{"compound": "BaH2Cu3V2O10", "space_group": "C2/m, No. 12", "method": "hybrid DFT (HSE06)", "remark": "not the ground state", "calculated energy of the lowest unoccupied state relative to the highest occupied state [eV]": 3.074, "largest single-site spin moment (m_max) [Bohr magnetons]": 0.775}
{"compound": "Na3BrI2(100) slab", "space_group": "Immm, No. 71", "system": "11.0 Å film", "method": "MACE-MPA-0 (machine-learned potential)", "E_surf [J m-2]": 0.23}
{"compound": "Sc8CN3", "space_group": "R-3m, No. 166", "system": "Ta incorporated on the Sc sublattice (next to 3 N), 1 in 16", "method": "DFT (r2SCAN)", "electronic DOS in a window of about ±0.4 eV centered on the Fermi energy [states/eV per atom]": 0.583}
{"compound": "Ba5ZnIn2", "space_group": "Pbam, No. 55", "method": "r²SCAN+SOC", "electronic DOS in a window of about ±0.4 eV centered on the Fermi energy [states/eV per atom]": 0.882}
{"compound": "Y3Sc5N8", "space_group": "C2/m, No. 12", "system": "As incorporated on the N sublattice (site 1 of 4), 1 in 16", "method": "DFT (PBEsol)", "calculated energy of the lowest unoccupied state relative to the highest occupied state [eV]": 0.000}
{"compound": "HfTe", "system": "(11-20)-cut slab, about 7 Å thick", "method": "hybrid DFT (HSE06)", "remark": "doubtful: this k-mesh is coarse for a metal", "ionization energy [eV]": 3.69}
{"compound": "6R-CaSi2", "space_group": "R-3m, No. 166", "system": "Sc incorporated on the Ca sublattice, 1 in 8", "method": "SevenNet-0 (machine-learned potential)", "ΔE_sub [eV]": -0.05}
{"compound": "PdRhSe3", "space_group": "R-3, No. 148", "system": "Nb incorporated on the Rh sublattice, 1 in 6", "method": "DFT-LDA", "electronic DOS in a window of about ±0.4 eV centered on the Fermi energy [states/eV per atom]": 0.579}
{"compound": "HfPd8Al2(001) slab", "space_group": "Immm, No. 71", "system": "12.2 Å film", "method": "DFT (r2SCAN)", "E_surf [J m-2]": 1.60}
{"compound": "AgBO2(001) slab", "space_group": "C2/c, No. 15", "system": "9.5 Å film", "method": "HSE12", "ionization energy [eV]": 7.68}
{"compound": "MgYAuCu", "system": "(110)-cut slab, about 7 Å thick, with Ag for the outermost Au", "method": "hybrid DFT (HSE06)", "remark": "doubtful", "electronic DOS in a window of about ±0.2 eV centered on the Fermi energy [states/eV per atom]": 0.445}
{"compound": "CaPtGeSi2", "space_group": "I4mm, No. 107", "method": "DFT (PBEsol)", "min. optical phonon freq. at Γ (imag. as negative) [cm⁻¹]": 98.75}
{"compound": "Ru4CoIr7", "space_group": "C2", "method": "DFT (r2SCAN)", "density [g/cm^3]": 18.32, "mean NN distance [angstrom]": 2.652, "lattice parameter a [angstrom]": 8.892, "length of lattice vector b [angstrom]": 8.051, "c-axis lattice parameter [angstrom]": 4.650, "interaxial angle β in the conventional cell [degrees]": 99.92}
{"compound": "K4OBr2", "space_group": "I4/mmm", "system": "Se substituting for Br, 1 in 10", "method": "TASK", "M_tot per cell [Bohr magnetons]": 1, "largest single-site spin moment (m_max) [Bohr magnetons]": 0.179}
{"compound": "Na2HgBr4", "space_group": "Cmmm, No. 65", "system": "neutral Hg self-interstitial, 28-atom cell", "method": "hybrid DFT (HSE06)", "calculated largest E_g near the Fermi energy [eV]": 1.540, "calculated energy of the lowest unoccupied state relative to the highest occupied state [eV]": 1.206}
{"compound": "HfTe3", "space_group": "P21/m", "system": "S substituting for Te (site 1 of 3), 1 in 24", "method": "rev-vdW-DF2", "electronic DOS in a window of about ±0.4 eV centered on the Fermi energy [states/eV per atom]": 0.288}
{"compound": "21R-SiC", "system": "Mg incorporated on the Si sublattice (site 3 of 7), 14.3% Mg", "method": "TM", "calculated energy of the lowest unoccupied state relative to the highest occupied state [eV]": 0.000}
{"compound": "Ru2Al3", "space_group": "I4/mmm, No. 139", "system": "Pb incorporated on the Ru sublattice, 1 in 18", "method": "SevenNet-0 (machine-learned potential)", "ΔE_sub [eV]": 2.63}
{"compound": "TiTaV2O6", "space_group": "R3, No. 146", "system": "neutral Li interstitial defect, 40-atom cell", "method": "mTASK", "remark": "doubtful", "electronic DOS in a window of about ±0.4 eV centered on the Fermi energy [states/eV per atom]": 0.062, "spin polarisation in the vicinity of the Fermi level [%]": -87.95, "M_tot per cell [Bohr magnetons]": 19, "largest single-site spin moment (m_max) [Bohr magnetons]": 2.633}
{"compound": "Ga5Al3As4Sb4", "space_group": "Cm, No. 8", "method": "r²SCAN+D3(BJ)", "calculated largest E_g near the Fermi energy [eV]": 0.484, "calculated energy of the lowest unoccupied state relative to the highest occupied state [eV]": 0.484}
{"compound": "Ca2IrZn6", "space_group": "P-3m1, No. 164", "method": "PET-OMat-S (machine-learned potential)", "mean atomic volume [Å³/atom]": 18.5}
{"compound": "tI32-BaGe3", "experiment": "band gap = 0 eV (a metal, no gap)", "method": "PBEsol+D3(BJ)", "calculated band gap E_g [eV]": 0.00}
{"compound": "UAs2(010) slab", "space_group": "Pnma, No. 62", "system": "7.6 Å film", "method": "DFT (PBEsol)", "workfunction [eV]": 4.05}
{"compound": "ScBi2S4Cl(010) slab", "space_group": "C2/m, No. 12", "system": "9.8 Å film", "method": "hybrid DFT (HSE06)", "mean NN distance [angstrom]": 2.554, "extent of the slab's atomic coordinates along the surface normal [angstrom]": 8.694, "shortest nearest-neighbor distance [angstrom]": 2.392}